{"formula": "hexagonal Sc3SiN2", "sg": "P63/mmc", "xc": "r2SCAN+rVV10", "theoretical density [g/cm3]": 3.85, "signed distance to the hull of all other phases (positive above) [meV per atom]": 99, "cohesive energy (E_coh) [eV per atom]": 6.21, "density of states at the Fermi level [per eV per atom]": 0.18}
{"formula": "orthorhombic Gd3Pt4Zn4", "sg": "Immm", "case": "(0 1 1) surface", "xc": "r²SCAN", "surface energy γ [J/m²]": 1.17}
{"formula": "Pt3Bi4Te2", "sg": "P31m", "case": "(0001) surface", "xc": "r2SCAN+rVV10", "surface energy γ [J/m²]": 0.43}
{"formula": "monoclinic arsenic(II) sulfide", "sg": "C2/c", "xc": "r²SCAN", "shear modulus [GPa]": 3, "Young's modulus [GPa]": 8}
{"formula": "orthorhombic CaPdAs", "sg": "Pnma", "case": "(2 1 0) surface", "xc": "r²SCAN", "E_vac − EF [eV]": 3.88}
{"formula": "orthorhombic CaNb2O4", "sg": "Pbcm", "xc": "HSE", "calculated band gap [eV]": 2.14}
{"formula": "cubic BaZr63", "sg": "Im-3m", "case": "ISPIN = 1", "xc": "r²SCAN", "ΔEf [eV per atom]": 0.15}
{"formula": "monoclinic Cu2CdSiTe2S2", "sg": "C2", "xc": "HSE", "calculated min. direct gap [eV]": 1.66, "calculated E_gap with SO coupling [eV]": 1.59}
{"formula": "tetragonal NbPt6Cd", "sg": "P4/mmm", "case": "neutral niobium monovacancy (V_Nb)", "xc": "r²SCAN", "vacancy-induced Δμ_tot [μB]": 0.00}
{"formula": "orthorhombic zinc orthotitanate", "sg": "Imma", "observed": "Zn2TiO4 (P4322): volume = 10.81 Å³/atom (diffraction)", "xc": "r²SCAN", "cell volume per atom [Å³/atom]": 10.8}
{"formula": "AgCdGaTe3", "sg": "C2221", "xc": "r²SCAN", "magnetization M [μB per atom]": 0.00}
{"formula": "orthorhombic CaPtZn2", "sg": "Cmcm", "case": "(1 7 0) surface", "xc": "r²SCAN", "E_vac − EF [eV]": 3.26}
{"formula": "Heusler Ru2VGa", "case": "(3 3 1) surface", "xc": "r²SCAN", "surface energy γ [J/m²]": 2.87}
{"formula": "cubic Sc12Ni6Al", "sg": "Im-3", "xc": "r2SCAN+rVV10", "cell volume per atom [Å³/atom]": 18.9}
{"formula": "LaIrSi", "sg": "P213", "observed": "volume = 21.47 Å³/atom (diffraction)", "xc": "r²SCAN", "cell volume per atom [Å³/atom]": 22.0}
{"formula": "SmCrO4Br", "sg": "C2/m", "case": "(001) surface", "xc": "r2SCAN+rVV10", "remark": "4f levels left out", "semilocal EA [eV]": 6.00, "semilocal IP [eV]": 6.81}